DFT results

According to r²SCAN, ZrTa5Nb4 (P4/mmm) has a Zr 4d partial density of states at the Fermi level per eV per Zr atom of 1.16, a Ta 5d partial density of states at the Fermi level per eV per Ta atom of 1.10 and a Nb 4d partial density of states at the Fermi level per eV per Nb atom of 1.09.

At the r²SCAN level, Zr3Ir7Si4 (C2/m) shows an absorptive part of the interband relative permittivity at 0.5 eV of 47, an absorptive part of the interband relative permittivity at 0.75 eV of 26, an absorptive part of the interband relative permittivity at 1 eV of 28, an absorptive part of the interband relative permittivity at 1.25 eV of 25, an absorptive part of the interband relative permittivity at 1.5 eV of 25 and an absorptive part of the interband relative permittivity at 2 eV of 21.

At the GW (G0W0@r²SCAN) level, thiospinel magnesium thiochromite shows a calculated bandgap of 2.54 eV.

According to r²SCAN, NdPdTl (P-62m) has an average Bader charge of Nd of 1.50 e, an average Bader charge of Pd of -1.04 e and an average Bader charge of Tl of -0.47 e.

At the r²SCAN+rVV10 level, TlIBr₃ (P-1) shows an energy above hull (E_hull) of 81 meV atom⁻¹, an atomization energy per atom of 2.03 eV/atom, a ρ of 5.63 g/cm^3 and a formation enthalpy with spin-orbit coupling of -0.350 eV/atom.

At the r²SCAN+rVV10 level, PbTlSbBr₆ (P-31c) shows an electron density-of-states effective mass of 2.5 m_e, an effective density of states at the conduction band edge at 300 K of 9.7e+19 cm⁻³, a splitting between the lowest and second-lowest conduction bands of 0.00 eV, a hole eff. mass of 0.61 m_e, a valence band DOS mass of 0.58 m_e and a VB effective density of states at 300 K of 1.1e+19 cm⁻³.

According to r²SCAN+rVV10 shifted to the HSE06 gap, Tl3PrDy2Te6 (C2/m) (remark: 4f levels left out) has a calculated absorption threshold measured from the band-gap energy of 1.29 eV, a lowest photon energy with direct absorption coefficient α_dir ≥ 10 μm⁻¹ of 2.75 eV, an optical absorption coefficient for vertical transitions at a wavelength of 589 nm of 0.13 per μm and an ideal solar cell efficiency for a 0.5 μm thick absorber with direct absorption only of 6.1 %.

According to r²SCAN, tin(IV) selenite (Pa-3) has a B/G ratio of 1.57, a longitudinal wave speed cL of 4.13 km s⁻¹, a speed of sound (transverse waves) of 2.42 km s⁻¹, an average speed of sound of 2.69 km s⁻¹, a Debye temperature of 321 K and a minimum lattice thermal conductivity κ_min of 0.80 W/(m K).

According to r²SCAN, Sn₄La₃ (Cmcm) has an unscreened Drude plasma energy of 2.29 eV, a smallest eigenvalue of the unscreened plasma frequency tensor of 1.78 eV, an energy of the lowest plasmon mode of 12.70 eV, a total solar absorptance of an opaque surface of 47 %, a T_vis of a 10 nm film of 24 % and a bandwidth of hyperbolic dispersion of 0.00 eV.

At the r²SCAN level, KLiPO3F·H2O (P21/c) shows an electron effective mass m* of 0.55 m_e.

According to r²SCAN, SnPt₂Pd₂ (C2/m) has a L* value of 82, an a* (CIELAB colour) of -1, a b* of 7 and a colour coordinate C* (CIELAB) of 8.

According to r²SCAN+rVV10, Pd₂CsCl₈ (P2/m) has a reflectance at 450 nm of 30 %, a reflectance at 550 nm of 36 %, a reflectance at 633 nm of 34 % and a reflectance at 650 nm of 34 %.

At the r²SCAN level, Sr2PtIn2 (C2/m) shows a L* value of 78, an a* (CIELAB colour) of 0.00, a b* of 6 and a colour coordinate C* (CIELAB) of 6.

At the r²SCAN level, ScMg8 (I4/mmm) shows a mean Bader basin volume V_Bader of Sc of 19.2 Å3 and a mean Bader basin volume V_Bader of Mg of 23.2 Å3.

At the r²SCAN level, SnGaMg₂ (P4/mmm) shows a (ρλ)_max (worst transport axis) of 9.27 ×10⁻¹⁶ Ω m².

Measurements on Ca2N (R-3m) find a bulk modulus of 45 GPa (synchrotron powder XRD in a diamond-anvil cell at room temperature). At the r²SCAN+rVV10 level, dicalcium nitride (R-3m) shows a shear modulus μ of 16.3 GPa, an E-modulus of 42.6 GPa, a Poisson's ratio of 0.31, a ρ of 2.20 g/cm^3, a bulk modulus −V(∂P/∂V) of 34.9 GPa and a universal elastic anisotropy (AU) of 12.

At the r²SCAN shifted to the HSE06 gap level, K₂RbH₃ (Immm) shows an index of refraction along a at a wavelength of 589 nm of 1.63, a n (E ∥ b, λ = 589 nm) of 1.64 and a n (E ∥ c, λ = 589 nm) of 1.63.

According to r²SCAN, Ga₃CrTi₄ (I4/mmm) has a ΔHf of -0.36 eV/atom.

According to HSE06, CaSr₃Sb₂ (Ibam) has a calculated bandgap of 0.00 eV.

According to r²SCAN, Ni5Cu2Zn2 (P-1) has a Js of 0.18 T and a Fermi-level spin polarization of -52 %.

At the r²SCAN+U level, Ba3Fe2MoO9 (P-3m1) shows an electron effective mass m* of 2.10 m_e.

At the r²SCAN level, InNiTi (P6₃/mmc) shows a shortest Ti–Ni bond length of 2.52 Å and a nearest-neighbour In–In distance of 2.84 Å.

At the r²SCAN level, Sr7Al4Si9 (Fmm2) shows a ΔHf of -0.44 eV/atom.

According to r²SCAN, ZnAuSc (P-6m2) has a L* value of 76, an a* (CIELAB colour) of 3, a b* of 0.00 and a colour coordinate C* (CIELAB) of 3.

According to r²SCAN, EuY2S3 (P-3m1) has a magnetic moment of 1.17 μB per atom.

According to r²SCAN+U, UCuK₂Cl₈ (P2/m) has a shortest Cu–Cl bond length of 2.12 Å, a shortest U–Cl bond length of 2.55 Å and a shortest K–Cl bond length of 3.07 Å.

At the r²SCAN+rVV10 level, wurtzite CdTe (P63mc) shows an elastic tensor component C11 of 60.5 GPa, an elastic tensor component C12 of 35.9 GPa, an elastic tensor component C13 of 29.1 GPa, an elastic tensor component C33 of 71.7 GPa and an elastic tensor component C44 of 11.0 GPa.

At the r²SCAN+rVV10 level, AcCeRb₂Te₄ (P2/m) shows a calculated bandgap of 1.08 eV.

According to r²SCAN+rVV10, RbOsH2Cl8 (P-1) has a mean Bader basin volume V_Bader of Rb of 27.8 Å3, a mean Bader basin volume V_Bader of Os of 12.9 Å3, a mean Bader basin volume V_Bader of H of 3.6 Å3 and a mean Bader basin volume V_Bader of Cl of 28.9 Å3.

At the r²SCAN level, the 121Sb Mössbauer spectrum of VEu₂SbO₇ (Ima2) shows a Sb isomer shift relative to InSb of 7.77 mm/s, a Sb quadrupole coupling constant of -4.12 mm/s, a principal component of the electric field gradient at the antimony site of 9.39 ×10²¹ V/m² and a (Vxx − Vyy)/Vzz at the Sb site of 0.27.

At the r²SCAN level, Ti4V (P-1) shows a mean V spin magnetic moment including the spin polarization it induces of 1.87 Bohr magnetons.

According to r²SCAN, Ti₄CrS₈ (R-3m) has a Js of 0.14 T and a Fermi-level spin polarization of 22 %.